Measurements on ZrSe3 (P21/m) find a = 5.411, b = 3.749, c = 9.44 Å (on the paper's own axes). At the HSE06+D3 level, ZrSe3 (P21/m, monoclinic) shows a lattice parameter a of 5.401 Å, a lattice parameter b of 3.747 Å, a unit-cell edge length c of 9.649 Å, a ρ_calc of 5.625 g/cc, a mean nearest-neighbour (NN) spacing of 2.527 Å and an average distance between Zr and its 8 nearest neighbours of 2.767 Å. According to DFT (r2SCAN), HfZrInAl (P4mm, tetragonal) has a lattice parameter a of 3.054 Å and a unit-cell edge length c of 8.687 Å. According to DFT-PBEsol, Ag_Cu in TiCuAl4 (I4/mmm, tetragonal) (1 in 4) has a lattice parameter a of 6.350 Å, a unit-cell edge length c of 5.522 Å, a mean distance between the dopant and its 10 nearest neighbours of 2.714 Å and a ΔV_atom/V_atom of 1.787 %. According to DFT (r2SCAN), Rb4AuBr3 (Cmmm, orthorhombic) has a lattice parameter a of 9.829 Å, a lattice parameter b of 13.88 Å and a unit-cell edge length c of 4.897 Å.